compound, symmetry, case, observed, functional, remark, result
Co2NbZr2, "Immm, no. 71", -, -, HISS, -, atomic volume 16.6 Å3/atom
Cu6F8Sr, "R-3, no. 148", +0.75% (0001) biaxial strain, -, MACE-MPA-0 (machine-learned potential), -, atomic volume 13.1 Å3/atom
AlCo2GaTa8, "P422, no. 89", -1% (001) biaxial strain, -, r2SCAN+rVV10+SOC, -, mean density of states in a window of roughly ±0.4 eV centred on EF 0.739 states/eV per atom
CoHgS2, "R-3m, no. 166", -, -, MACE-MPA-0 (machine-learned potential), doubtful: it relaxed to a cell whose proportions differ from the given one's by over 8%; without LO-TO splitting, maximum zone-center phonon frequency (no LO-TO splitting) 299 cm⁻¹
C8H21NO4Te, "P-1, no. 2", -, -, r2SCAN+D3(BJ), doubtful, electron effective mass 2.36 m₀
CaF6Re, "R-3, no. 148", -0.8% strain applied along the [0001] axis, -, hybrid DFT (HSE06), -, magnetization M 0.38 μB per atom
Ge5Se3Sn2Te4, "Cm, no. 8", +3% (100) biaxial strain, -, GW (G0W0@r2SCAN), -, calculated minimum vertical band gap 0.268 eV
Mg3TaS4, Cmmm, -, -, DFT (PBEsol), -, calculated band gap 0.00 eV
AlRu7, "Fm-3m, no. 225", at the lattice parameters of Co7Al, -, DFT (r2SCAN), -, mean density of states in a window of roughly ±0.2 eV centred on EF 0.826 states/eV per atom
CoMn, "P3m1, no. 156", "(10-10) plane strained biaxially by +2.4%, remaining dimensions unchanged", -, CHGNet 0.3.0 (machine-learned potential), -, strain energy per atom 10.45 meV per atom; mean in-plane normal stress in the tension-positive convention 5.910 GPa
Nb4O5, "P4_2/nmc, no. 137", -1.2% (100) biaxial strain, "unstrained Nb4O5 (P42/nmc): a = 6.651, c = 4.814 Å (diffraction)", DFT (r2SCAN), -, cell parameter along the c axis 4.753 Å; D_calc 7.121 g cm⁻³; mean distance to the closest neighbouring atom 2.083 Å; smallest first-neighbour distance of oxygen 2.067 Å; longest center-to-vertex distance in the O coordination polyhedron 2.201 Å; strain perpendicular to the (100) plane 1.107 %
Co3Mn2Si, "P6_3/mmc, no. 194", -, -, DFT (r2SCAN), -, shear sound speed (polycrystalline) 3.413 km/s; Debye temperature from elastic constants 492.3 K
Ag4F2Se, "I4/mmm, no. 139", -, -, MS-B86bl, -, calculated band gap 0.90 eV
C4H5BrClN3, "P-1, no. 2", -, -, HSE06+D3(BJ), -, electron effective mass 3.45 m₀
TiCo2NiSi5, P3m1, +1.6% uniaxial strain along [11-20], -, M11-L, -, reflectivity R(λ = 589 nm) 47.01 %; real part of the complex refractive index at 589 nm 4.128; k at 589 nm 2.205; real part of the complex refractive index at 193 nm 1.775; k at 193 nm 2.668
S6TiZr2, "P-31c, no. 163", -, -, MACE-MPA-0 (machine-learned potential), doubtful: it includes the strain energy of another functional's geometry, formation enthalpy -1.41 eV/atom